Task: estimate the DFT-PBEsol result for LaCu2P2 (P-3m1) (remark: without LO-TO splitting).
Answer: maximum zone-center phonon frequency (no LO-TO splitting) 324 cm⁻¹

Q: What does r2SCAN+rVV10 give for the Hf-Sn compound Hf2Sn (I4/mmm)?
A: The DOS within ~0.2 eV of E_F is 0.451 states/eV per atom and the ⟨v_F⟩ is 3.528 10⁵ m/s.

Q: What does DFT-PBEsol give for nickel germanide (Pmmn) (on the lattice of NiSi)?
A: The DOS within ~0.2 eV of E_F is 0.272 states/eV per atom and the ⟨v_F⟩ is 6.473 10⁵ m/s.

Task: estimate the DFT (LDA) result for InScO3 (indium scandium oxide) (P63/mmc) (on the lattice of InGaO3).
Answer: calculated minimum direct band gap 3.205 eV

Task: estimate the MS-PBEl result for the Hf-V-Al compound HfV2Al4 (I4/mmm).
Answer: DOS within ~0.2 eV of E_F 0.490 states/eV per atom

Experimentally, unstrained FeB (Pnma) has an ordered moment of 1.1 μB (for Fe, 4 K, magnetisation).
Task: estimate the AM05 result for iron monoboride (Cmcm) (+2.4% biaxial strain in the (001) plane).
Answer: DOS within ~0.2 eV of E_F 0.764 states/eV per atom, ⟨v_F⟩ 2.783 10⁵ m/s, degree of spin polarisation around E_F -43.07 %, max. atomic spin moment m_s 1.327 Bohr magnetons, E(ε) − E(0) 8.253 meV atom⁻¹ and average in-plane stress (σ_xx + σ_yy)/2 (tensile > 0) 7.734 GPa

As measured, unstrained Hg3Se2Cl2 (I213) has a band gap of 3.2 eV (diffuse reflectance).
Q: What does MVS give for Hg3Se2Cl2 (I213) (on the lattice of Hg3Te2Cl2)?
A: The calculated bandgap is 2.9 eV.

Q: What does DFT-HSE06 give for the Mg-Zr-Al compound Mg2Zr2Al (I4/mmm)?
A: The lowest q = 0 optical phonon frequency ν_opt (minus sign if imaginary) is 104.6 cm⁻¹.

Q: What does DFT-PBEsol give for Cu2Sb-type MnAlGe (P4/nmm) (+2% biaxial strain in the (110) plane, other dimensions held) (remark: without LO-TO splitting)?
A: The maximum zone-center phonon frequency (no LO-TO splitting) is 310 cm⁻¹.

Q: What does DFT-r2SCAN give for CsPbTlCl6 (cesium lead thallium chloride) (P312) (+2% biaxial strain in the (11-20) plane)?
A: The lattice strain perpendicular to the (11-20) planes is -2.560 %.

Q: What does r2SCAN+rVV10 give for B3N2P (R32)?
A: The length of lattice vector a is 4.433 Å, the lattice parameter c is 26.44 Å, the crystal density is 2.024 g/cc and the average nearest-neighbor distance ⟨d_NN⟩ is 1.529 Å.

Q: What does DFT (LDA) give for AgAlSeTe (I212121) (remark: doubtful: it includes the strain energy of another functional's geometry)?
A: The E_form is -0.4 eV per atom.

Q: What does MS0 give for In3BP4 (P-4m2)?
A: The calculated minimum direct band gap is 0.814 eV.

Task: estimate the DFT-PBEsol result for LaPdGe2Si (I4mm) (+1% biaxial strain in the (100) plane).
Answer: calculated bandgap 0.0 eV

Task: estimate the SOGGA result for the Ta-Co-Cu-Al compound TaCoCuAl (Pmm2).
Answer: DOS within ~0.2 eV of E_F 0.687 states/eV per atom and ⟨v_F⟩ 3.142 10⁵ m/s

Task: estimate the DFT-PBEsol result for LaYSiSe (R3m) (on the lattice of LaYGeSe) (remark: doubtful).
Answer: electrical resistivity at 300 K 52 micro-ohm cm